Crystal	Symmetry	System	observed	Functional	Result
tetragonal NaFeO2	P4_12_12, tetragonal	-	NaFeO2 (R-3m): saturation moment per atom = 1.25 μB (in a saturating field, pulsed-field magnetization to 25 T); NaFeO2 (β, Pna21): ordered moment = 4.2 μB (for Fe, 290 K)	r²SCAN+U	maximum on-site magnetic moment 3.70 μ_B; saturation magnetization 0.00 T; E(lowest non-FM order) − E(FM) -289 meV per magnetic atom
cubic PtSn15Te16	Im-3m, cubic	-	-	r²SCAN+rVV10	volume per atom 30.8 Å³ per atom
rhombohedral KNi4Sb2	R-3m, rhombohedral	-	-	DFT (r2SCAN)	E_form -0.24 eV atom⁻¹
tetragonal LaRuSiN	P4/nmm, tetragonal	-	-	DFT (r2SCAN)	volume per atom 16.6 Å³ per atom
hexagonal K5CuAs2(10-11) slab	P6_3/mmc, hexagonal	-	-	r²SCAN+rVV10	surface energy γ 0.37 J m-2
orthorhombic Cd4Te3Se	Pmm2, orthorhombic	bismuth at the selenium position	-	r²SCAN+rVV10, against HSE06's band edges	acceptor transition level relative to the valence band maximum 0.80 eV; depth of the defect's deepest level from the nearer band edge 0.59 eV
tetragonal YCuSb2	P4/nmm, tetragonal	-	-	DFT (r2SCAN)	bulk modulus B 76 GPa
trigonal HfTiN(0001) slab	P-3m1, trigonal	-	-	DFT (r2SCAN)	surface energy γ 2.31 J m-2
orthorhombic BaLaAgTe3	Pnma, orthorhombic	-	-	r²SCAN+rVV10	crystal density 6.21 g cm⁻³; formation energy with respect to competing phases -35 meV atom⁻¹; E_coh 4.42 eV atom⁻¹
tetragonal AgCdInS3	I-42d, tetragonal	-	-	r²SCAN+rVV10	elastic shear modulus 14 GPa; Young's modulus of elasticity 40 GPa
monoclinic Th4GeSb3(10-1) slab	P2/c, monoclinic	-	-	the study of adsorption in BEEF-vdW (on RPBE's structures)	Bayesian error estimate σ for the adsorption energy of nitrogen (BEEF-vdW) 0.31 eV
cubic CuIn5S8	F-43m, cubic	-	Cu0.5In2.5S4 (alloy, spinel, Fd-3m): density = 4.85 g/cm³ (X-ray density)	DFT (r2SCAN)	crystal density 4.81 g cm⁻³; formation energy with respect to competing phases -7 meV atom⁻¹; E_coh 3.56 eV atom⁻¹